First-principles data

PBE run on Mg2O3Zn [C2/m, monoclinic], (100)-oriented surface, 12.8 Å thick film finished: mean nearest-neighbour distance = 2.122 Å, slab thickness between the outermost nuclei = 10.72 Å, shortest interatomic distance = 2.097 Å
HSE06@PBE run on stishovite (SiO2) [P42/mnm], (101) surface, 9.0 Å film finished: E_vac − E_VBM = 8.4 eV [measured: SiO2 (amorphous): ionisation energy = 9.4 eV]
PBEsol run on ordered Ta1.5Nb1.5Sn [Pmm2, orthorhombic] (remark: doubtful) finished: DOS near EF (about ±0.4 eV) = 0.958 states/eV per atom
PBE run on rutile O2Ru (remark: doubtful: it includes the strain energy of another functional's geometry) finished: enthalpy of formation = -1.0 eV per atom [measured: formation enthalpy = -305.1 kJ/mol (298 K, Kubaschewski thermochemical tables)]
PBE run on O5V2, (010)-cut slab, ~12 Å thick, outermost O replaced by S finished: E_vac − E_VBM = 6.6 eV
PBEsol run on CO4Si [C222_1, orthorhombic] finished: mean atomic volume = 10 Å³ per atom
PET-OMAD-S (machine-learned potential) run on B2 RuSc [Pm-3m, cubic] finished: mean atomic volume = 16 Å³ per atom [measured: volume = 16.43 Å³/atom (diffraction)]
SevenNet-l3i5 (machine-learned potential) run on GaAlN2 [P3m1], neutral Ga-on-Al antisite (site 1 of 3), 48-atom cell, from the pure elements finished: energy of formation = 1.9 eV
PBEsol run on ordered Cu3P0.5As0.5 [P4/mmm, tetragonal], As_Cu^{0} defect (next to 4 As and 8 Cu), 32 atoms per supercell finished: mean outward NN displacement Δr around the defect = 0.059 Å, largest atomic shift in the host crystal = 0.109 Å
PBE run on PtY2Zn [P4/mmm, tetragonal] finished: DOS near EF (about ±0.4 eV) = 0.622 states/eV per atom
PBE run on N2OSiZr [Cc, monoclinic], (010)-oriented surface, 11.5 Å thick film finished: surface energy = 1.5 J/m2
r2SCAN run on Si2N2O [Cmc21], Al substituting for Si, 1 in 12 finished: ΔE_sub = 1.8 eV
CHGNet 0.3.0 (machine-learned potential) run on CsO [Immm, orthorhombic], (010)-oriented surface, 12.7 Å thick film finished: surface energy = 0.0 J/m2
PBEsol run on GaMgN [P4/nmm, tetragonal], (100)-oriented surface, 7.9 Å thick film finished: mean nearest-neighbour distance = 1.928 Å, slab thickness between the outermost nuclei = 6.737 Å, shortest interatomic distance = 1.794 Å
PBE run on AlGaO3 [Pmn2_1, orthorhombic], (100)-oriented surface, 7.7 Å thick film (remark: doubtful: the cells may differ in a second way, such as a distortion that only some of them made, so their differences needn't come from the stated change) finished: electron affinity = 4.1 eV
vdW-DF run on NbS3SeW [P3m1, trigonal], Se_S^{0} defect (site 1 of 3), 24 atoms per supercell (remark: doubtful) finished: DOS near EF (about ±0.4 eV) = 0.388 states/eV per atom
PBEsol run on Mg5O6Zn [Cmmm, orthorhombic], (010)-oriented surface, 6.3 Å thick film finished: electron affinity = 2.1 eV
MACE-MPA-0 (machine-learned potential) run on GeMn3 [P6_3/mmc, hexagonal], (0001)-oriented surface, 8.2 Å thick film finished: surface energy = 1.6 J/m2
r2SCAN+D4 run on ordered In0.5Ga0.5Sb [P3m1, trigonal], (11-20)-oriented surface, 9.1 Å thick film (remark: doubtful: it includes the strain energy of another functional's geometry) finished: surface energy = 0.5 J/m2
MEAM (force field) run on CrFe2 [Fmmm, orthorhombic] (remark: not the ground state) finished: bulk modulus K = 185 GPa
LDA run on ordered ZnS0.75Se0.25 [P3m1, trigonal], V_Zn^{0} defect (site 4 of 4), 32 atoms per supercell finished: mean outward NN displacement Δr around the defect = -0.074 Å, largest atomic shift in the host crystal = 0.151 Å
r2SCAN run on CuNiSb2 [P-3m1, trigonal], Al_Ni defect, doped with 11.1% aluminum finished: DOS near EF (about ±0.4 eV) = 0.378 states/eV per atom
PBE run on Al4AsPS3 [P-6m2, hexagonal] finished: mass per unit volume = 2.904 g/cc, mean nearest-neighbour distance = 2.431 Å, cell parameter a = 7.571 Å, unit cell dimension c = 3.571 Å, P–neighbour distance averaged over the 3 closest atoms = 2.397 Å, As–neighbour distance averaged over the 3 closest atoms = 2.662 Å
LDA run on ordered K0.25Rb0.75TaO3 [Cm, monoclinic] (remark: doubtful: it includes the strain energy of another functional's geometry) finished: enthalpy of formation = -3.0 eV per atom